rock-salt TaC (Fm-3m), -0.8% biaxial strain in the (001) plane by LDA (remark: without LO-TO splitting) => highest-frequency Γ mode without LO–TO splitting 598 cm-1
wurtzite ZnO (P63mc), +0.75% uniaxial strain along [0001] by Tersoff (force field) (remark: without LO-TO splitting) => highest-frequency Γ mode without LO–TO splitting 661 cm-1; vs lab value: unstrained ZnO (P63mc): highest zone-centre phonon = 551.7 cm⁻¹ (single crystal, 10 K, inelastic neutron scattering)
zinc-blende CdTe, (001) biaxial strain, ε = +1% by GGA-PBEsol (remark: without LO-TO splitting) => highest-frequency Γ mode without LO–TO splitting 141 cm-1; vs lab value: unstrained CdTe (F-43m): highest zone-centre phonon = 141 cm⁻¹ (Raman scattering)
hexagonal ZrTe (#187) by PET-OMAD-S (machine-learned potential) (remark: without LO-TO splitting) => highest-frequency Γ mode without LO–TO splitting 210 cm-1
antifluorite K<sub>2</sub>S by GGA-PBEsol (remark: without LO-TO splitting) => highest-frequency Γ mode without LO–TO splitting 166 cm-1
cubic LiPdGa<sub>2</sub> (#225) by LDA (remark: without LO-TO splitting) => highest-frequency Γ mode without LO–TO splitting 364 cm-1
B2 IrAl (#221), (001) biaxial strain, ε = -1% by r²SCAN (remark: without LO-TO splitting) => highest-frequency Γ mode without LO–TO splitting 302 cm-1
α-Zr by EAM (force field) (remark: without LO-TO splitting) => highest-frequency Γ mode without LO–TO splitting 200 cm-1
WC-type MoP by PET-OMAD-S (machine-learned potential) (remark: without LO-TO splitting) => highest-frequency Γ mode without LO–TO splitting 401 cm-1; vs lab value: highest zone-centre phonon = 409 cm⁻¹ (single crystal, Raman at room temperature)
β-AgI (#186), P = 4 GPa by r²SCAN (remark: without LO-TO splitting) => highest-frequency Γ mode without LO–TO splitting 146 cm-1; vs lab value: AgI (P63mc): highest zone-centre phonon = 112 cm⁻¹ (nanostructure, Raman scattering)
sphalerite (ZnS), +2.4% biaxial strain in (001), no Poisson relaxation by Stillinger-Weber (force field) (remark: without LO-TO splitting) => highest-frequency Γ mode without LO–TO splitting 454 cm-1; vs lab value: unstrained ZnS (F-43m): highest zone-centre phonon = 276.9 cm⁻¹ (inelastic neutron scattering at room temperature)
cubic WPdSi (#216) by GGA-PBEsol (remark: without LO-TO splitting) => highest-frequency Γ mode without LO–TO splitting 257 cm-1
orthorhombic TaWMo<sub>2</sub> (#35) by GGA-PBEsol (remark: without LO-TO splitting) => highest-frequency Γ mode without LO–TO splitting 251 cm-1
tetragonal Ge<sub>5</sub>C (#119) by GGA-PBEsol (remark: without LO-TO splitting) => highest-frequency Γ mode without LO–TO splitting 510 cm-1
ZnTe (F-43m), +0.8% biaxial strain in the (001) plane by Stillinger-Weber (force field) (remark: without LO-TO splitting) => highest-frequency Γ mode without LO–TO splitting 279 cm-1; vs lab value: unstrained ZnTe (zinc blende, F-43m): highest zone-centre phonon = 177 cm⁻¹ (single crystal, 300 K, off-resonance Raman)
AlB2-type TiB2 (P6/mmm) by PET-MAD-S 1.6 (machine-learned potential) (remark: without LO-TO splitting) => highest-frequency Γ mode without LO–TO splitting 808 cm-1